Calculated properties

3R-copper indium oxide, (0001)-plane biaxial strain: +2%; AM05+U; theoretical minimum vertical band gap 1.109 eV
copper cadmium germanium selenide (I4̄2m); r²SCAN; theoretical minimum vertical band gap 0.157 eV [experimental value: band gap = 1.14 eV (powder, external quantum efficiency edge)]
CaHCl (P4/nmm), on the lattice of SrHCl; GW (G0W0 from LDA); theoretical minimum vertical band gap 5.841 eV
HfSn3Se8 (P-3m1), -2.4% biaxial strain in the (0001) plane; LDA (remark: doubtful: the gap is so narrow that the bands may be crossed or inverted); theoretical minimum vertical band gap 0.190 eV
Y2ScGaN4 (R-3m), on the lattice of Y2ScInN4; TPSS; theoretical minimum vertical band gap 1.500 eV
Ge₃Si₅ (Pmm2), (001)-plane biaxial strain: +2%; PBE0 (remark: doubtful: the step to a band edge, which was taken from another method's bands, may not hold here); theoretical minimum vertical band gap 1.479 eV
Zn₄GeSiO₈ (I4̄), +1.5% uniaxial deformation along [001], cell otherwise fixed; GGA-PBEsol; theoretical minimum vertical band gap 2.368 eV
AlLaMgO₄ (I4mm); GGA-PBE; theoretical minimum vertical band gap 2.780 eV